| crystal | space group | system | theory | result | expt. |
|---|---|---|---|---|---|
| MgHfCu4 | F-43m | - | r²SCAN | shear modulus 66 GPa; Young's modulus 170 GPa | - |
| orthorhombic InSbSe3 | Pnma | neutral V(Se), Se-rich regime | r2SCAN+rVV10 | defect formation energy 1.79 eV | - |
| orthorhombic Al5Sb3Te3 | P2221 | - | derived from HSE06, and from the study of doping limits (r2SCAN+rVV10, against HSE06's band edges) | span between the two doping limits 1.28 eV | - |
| (010)-oriented orthorhombic NiCuAl surface | Cmcm | treated as non-magnetic | RPBE | surface energy 1.47 J/m² | - |
| (11-20)-oriented rhombohedral CdAlBiTe surface | R3m | - | band alignment (HSE06, as a correction to r2SCAN+rVV10) | margin for making hydrogen at pH 7 by HSE06 -0.02 eV; margin for making oxygen at pH 7 by HSE06 -0.33 eV; limiting margin for splitting neutral water by HSE06 at the most stable face -0.33 eV | - |
| triclinic SrCa3La2Sb2O12 | P1 | - | r2SCAN+rVV10 | volume 13.8 Å³ per atom | - |
| tetragonal CsNaS | P4/nmm | - | r²SCAN | volume 30.3 Å³ per atom | volume = 30.43 Å³/atom (diffraction) |
| tetragonal CaCdSi2P4 | I-4 | - | r²SCAN | energy of formation -0.48 eV per atom | - |